DFT results

Compound & Symmetry & System & Functional & Remark & Result & observed \\
\hline
MgZnS$_{2}$ & P3m1 & at 8 GPa & PET-OMat-S (machine-learned potential) & - & direction-averaged lattice contribution to the thermal conductivity at 300 K 12.02 W/mK; basal-plane (⊥ c) lattice thermal conductivity at T = 300 K 12.86 W/mK; lattice thermal conductivity parallel to c (300 K) 10.33 W/mK; mean κ$_{lat}$ of the monoisotopic crystal at T = 300 K 12.55 W/mK & - \\
BaSe3 & P-421m & at 1.5 GPa & PET-MAD-S 1.6 (machine-learned potential) & - & direction-averaged lattice contribution to the thermal conductivity at 300 K 1.273 W/mK; basal-plane (⊥ c) lattice thermal conductivity at T = 300 K 1.267 W/mK; lattice thermal conductivity parallel to c (300 K) 1.284 W/mK; mean κ$_{lat}$ of the monoisotopic crystal at T = 300 K 1.281 W/mK & BaSe3 (P-421m) at ambient pressure: thermal conductivity 1.07 W/(m K) (polycrystal, 295 K, total thermal conductivity of a semiconductor) \\
MgZn3O4 & Cmmm & -2.4% uniaxial strain along [100] & PET-MAD-S 1.6 (machine-learned potential) & - & direction-averaged lattice contribution to the thermal conductivity at 300 K 10.05 W/mK; mean κ$_{lat}$ of the monoisotopic crystal at T = 300 K 10.20 W/mK & - \\
Hg$_{3}$SSe$_{2}$ & Imm2 & - & PBEsol & doubtful: two programs disagree under PBEsol; metallic, and in good metals electrons carry most of the heat; the lattice part leaves out scattering by electrons, so may be too high & direction-averaged lattice contribution to the thermal conductivity at 300 K 0.991 W/mK; mean κ$_{lat}$ of the monoisotopic crystal at T = 300 K 0.993 W/mK & - \\
Ga$_{2}$SbAs & R3m & 2 + 2 superlattice & PBEsol & - & direction-averaged lattice contribution to the thermal conductivity at 300 K 16.74 W/mK; basal-plane (⊥ c) lattice thermal conductivity at T = 300 K 18.26 W/mK; lattice thermal conductivity parallel to c (300 K) 13.70 W/mK; mean κ$_{lat}$ of the monoisotopic crystal at T = 300 K 17.04 W/mK & - \\
CsNaMg$_{2}$P$_{2}$ & P4mm & - & r2SCAN & - & direction-averaged lattice contribution to the thermal conductivity at 300 K 1.995 W/mK; basal-plane (⊥ c) lattice thermal conductivity at T = 300 K 2.600 W/mK; lattice thermal conductivity parallel to c (300 K) 0.785 W/mK; mean κ$_{lat}$ of the monoisotopic crystal at T = 300 K 2.008 W/mK & - \\
kesterite Cu$_{2}$ZnSnSe$_{4}$ & - & at 4.5 GPa & PET-OMAD-S (machine-learned potential) & - & direction-averaged lattice contribution to the thermal conductivity at 300 K 5.437 W/mK; basal-plane (⊥ c) lattice thermal conductivity at T = 300 K 5.445 W/mK; lattice thermal conductivity parallel to c (300 K) 5.421 W/mK; mean κ$_{lat}$ of the monoisotopic crystal at T = 300 K 5.538 W/mK & Cu2ZnSnSe4 (I-4): thermal conductivity 3.75 W/(m K) (at slightly above 300 K, on a pressed powder); Cu2ZnSnSe4 (I-4) at ambient pressure: thermal conductivity 3.2 W/(m K) \\
B3 ZnO & - & +3.38% shear strain between [001] and [110] & r2SCAN & - & direction-averaged lattice contribution to the thermal conductivity at 300 K 51.45 W/mK; mean κ$_{lat}$ of the monoisotopic crystal at T = 300 K 57.61 W/mK & unstrained ZnO (P63mc): thermal conductivity 60 W/(m K) (ceramic, 298 K, 0.5% porosity) \\